{"compound": "Ag2BaSiTe4", "space_group": "I222, no. 23", "method": "r2SCAN+rVV10", "heat of formation [eV per atom]": -0.61}
{"compound": "CaMg2Si2Sr", "space_group": "P4/nmm, no. 129", "method": "r2SCAN", "heat of formation [eV per atom]": -0.47}
{"compound": "BNb3Si2Ta2", "space_group": "Ima2, no. 46", "method": "PBE", "heat of formation [eV per atom]": -0.66}
{"compound": "Na2Li3(N3)5", "space_group": "C2/m", "method": "r2SCAN", "heat of formation [eV per atom]": -0.14}
{"compound": "Eu3B2N4", "space_group": "Immm", "method": "r2SCAN", "heat of formation [eV per atom]": -1.27}
{"compound": "TiGe2O6", "space_group": "Pbcn", "method": "r2SCAN", "heat of formation [eV per atom]": -2.29}
{"compound": "Br2IRbSn", "space_group": "P4/mbm, no. 127", "method": "r2SCAN+rVV10", "heat of formation [eV per atom]": -1.20}
{"compound": "C8F15N3Si6", "space_group": "P3, no. 143", "method": "PBEsol", "heat of formation [eV per atom]": -2.03}
{"compound": "MoTe2", "space_group": "P-3m1", "system": "no spin", "observed": "MoTe2 (P21/m): formation enthalpy -84 kJ/mol (powder, 298.15 K, quoted from O'Hare and Hope)", "method": "r2SCAN+D4", "heat of formation [eV per atom]": 0.04}
{"compound": "K3ZrBBr10", "space_group": "R3m", "method": "r2SCAN", "heat of formation [eV per atom]": -1.50}
{"compound": "sodium lutetium fluoride (NaLuF4)", "space_group": "P4/mmm, no. 123", "method": "r2SCAN", "heat of formation [eV per atom]": -3.93}
{"compound": "Cu3NNi", "space_group": "Pm-3m, no. 221", "method": "PBEsol", "heat of formation [eV per atom]": 0.30}